Simulation summary

When rock salt NaCl in Fm-3m is calculated with PBEsol, the bulk modulus K is 27 GPa. As measured, NaCl (Fm-3m) has a bulk modulus of 24 GPa (rock salt).
When delafossite AgInO2 ((0001) plane strained biaxially by +1.2%) is calculated with AM05, the volume per atom is 15.3 Å3/atom. Measurements on unstrained AgInO2 (R-3m) find a volume of 14.63 Å³/atom (diffraction).
When SrGaSiH in P3m1 (+2% biaxial strain in (0001), no Poisson relaxation) is calculated with r²SCAN+D3(BJ), the electron band mass is 0.27 m_0.
When WTaGe2Si2 in P4/mmm is calculated with MACE-MPA-0 (machine-learned potential), the G_VRH is 115.6 GPa, the E_Hill is 284.9 GPa, the elastic stiffness coefficient c11 is 308.4 GPa, the elastic stiffness coefficient c12 is 142.3 GPa, the elastic stiffness coefficient c13 is 82.12 GPa and the elastic stiffness coefficient c33 is 364.3 GPa.